{"compound": "ScGeBiTe4", "system": "sheet", "method": "HSE", "theoretical band gap [eV]": 1.26}
{"compound": "AlCuTi4", "space_group": "P4/mmm", "system": "(110) biaxial strain, ε = +1.5%", "method": "LDA (VWN)", "N(E) within ~0.2 eV of E_F [states/eV per atom]": 0.959}
{"compound": "TaHf2Te6", "space_group": "C2/m", "method": "AM05", "remark": "doubtful: it includes the strain energy of another functional's geometry", "ΔE_f [eV atom⁻¹]": -0.61}
{"compound": "Cr3NbC4", "space_group": "Pm-3m", "system": "(001) biaxial strain, ε = -2%", "method": "PBEsol+DMFT", "largest screened d-shell local moment in the paramagnetic phase [μB]": 0.712, "largest instantaneous d-electron local moment [μB]": 2.020, "quasiparticle mass enhancement": 1.730}
{"compound": "SiHBr3", "space_group": "P63", "system": "pressure: 4 GPa", "method": "HSE06+D3", "volume change [%]": -29.05}
{"compound": "C18H10F2N2S4", "space_group": "P-1", "method": "rVV10", "ΔE_f [eV atom⁻¹]": -0.13}
{"compound": "CuCo3Nb2", "space_group": "R-3m", "method": "PBEsol+DMFT", "largest screened d-shell local moment in the paramagnetic phase [μB]": 0.317, "largest instantaneous d-electron local moment [μB]": 1.766, "quasiparticle mass enhancement": 1.426}
{"compound": "Pt2ZrLi", "space_group": "P4/mmm", "method": "WC", "N(E) within ~0.2 eV of E_F [states/eV per atom]": 0.347, "Fermi-surface average of v_F [10⁵ m/s]": 6.012}
{"compound": "Nb8Ti3AlMo4", "space_group": "Pm-3m", "method": "r²SCAN", "density ρ [g/cm³]": 7.953, "nearest-neighbor distance averaged over all atoms [Å]": 2.789, "lattice parameter a [Å]": 6.471, "Ti-site bond length averaged over the 8 nearest neighbours [Å]": 2.793}
{"compound": "Cd2Y", "space_group": "Cmcm", "method": "MACE-MPA-0 (machine-learned potential)", "ΔE_f [eV atom⁻¹]": -0.27}
{"compound": "α-AgSbS2", "space_group": "C2/c", "system": "(100) biaxial strain, ε = +1.2%", "method": "r²SCAN", "lattice parameter a [Å]": 12.64, "cell length b [Å]": 4.670, "c-axis length [Å]": 13.43, "density ρ [g/cm³]": 4.979, "nearest-neighbor distance averaged over all atoms [Å]": 2.454, "d_min(S–first shell) [Å]": 2.391, "experiment": "AgSbS2 (C2/c): a = 12.859, c = 13.227 Å (295 K, powder XRD, on the paper's own axes); unstrained AgSbS2 (miargyrite, C2/c): density 5.2 g/cm³"}
{"compound": "NbPSe", "space_group": "P4/nmm", "method": "GGA-PBEsol", "ΔE_f [eV atom⁻¹]": -0.70}
{"compound": "PtNa2S2", "space_group": "Immm", "system": "ε_[010] = +0.8%, uniaxial", "method": "HSE", "theoretical band gap [eV]": 1.82}
{"compound": "Cu3Pt4Co", "space_group": "I4/mmm", "method": "SOGGA", "N(E) within ~0.4 eV of E_F [states/eV per atom]": 1.028, "maximum local spin moment [μB]": 1.969}
{"compound": "Nb4W5", "space_group": "P-3m1", "method": "GGA-PBEsol", "remark": "without LO-TO splitting", "highest-frequency Γ mode without LO–TO splitting [cm-1]": 245}
{"compound": "MgHgTe2", "space_group": "Pmn21", "system": "-0.75% uniaxial strain along [010]", "method": "vdW-DF2", "electron band mass [m_0]": 0.06}